DFT results

TaSnSe4 [P2/m, No. 10], 2D form, number of layers: 4 by r2SCAN+rVV10 (remark: doubtful: it includes the strain energy of another functional's geometry) => energy of cleavage 0.33 J m⁻²
Zn3SSeTe [P3m1, No. 156], (11-20) surface plane, thickness t = 8.2 Å by PBE => EA 3.76 eV
beta-silicon nitride [P63/m, No. 176], (0001) surface plane, thickness t = 4.4 Å by PBE+D3(BJ) => theoretical band gap Eg 1.31 eV; vs expt.: bulk Si3N4 (amorphous): band gap = 5.0 eV (stoichiometric)
Na3PSe4 [P-421c] by PBE => theoretical minimum direct band gap 1.123 eV
Al3GaO6 [R3, No. 146] by r2SCAN => theoretical max. energy gap near EF 5.308 eV, theoretical energy of the lowest unoccupied state relative to the highest occupied state 5.308 eV; vs expt.: Al3GaO6 (alloy, R-3c): band gap = 7.88 eV (film, XPS energy-loss onset)
Ge2N2O [Cmc21, No. 36], (010) surface plane, thickness t = 11.7 Å by PBE => EA 4.88 eV
MgCdZn3S5 [R3m, No. 160], (11-20) surface plane, thickness t = 7.7 Å by r2SCAN => VBM depth below vacuum 6.39 eV
La3Pt2 [R-3, No. 148] by SevenNet-l3i5 (machine-learned potential) => E_form -1.00 eV/atom
CdHgS2 [R3m, No. 160], (11-20) surface plane, thickness t = 4.2 Å by PBE => mean distance to the closest neighbouring atom 2.485 Å, vertical distance between the film's topmost and bottommost nuclei 2.497 Å, shortest nearest-neighbor distance 2.478 Å
MnGaGe [P4/nmm, No. 129], (100) surface plane, thickness t = 9.9 Å by LDA (remark: doubtful: it includes the strain energy of another functional's geometry) => γ_surf 1.55 J m⁻²
BaMg4La [F-43m], neutral La interstitial, 24-atom cell by PBEsol => near-Fermi-level density of states (DOS, window half-width ≈ 0.4 eV) 0.862 states/eV per atom
LaCo2Ge [R-3m, No. 166], neutral missing La atom (v_La), 32-atom supercell by r2SCAN => near-Fermi-level density of states (DOS, window half-width ≈ 0.4 eV) 1.035 states/eV per atom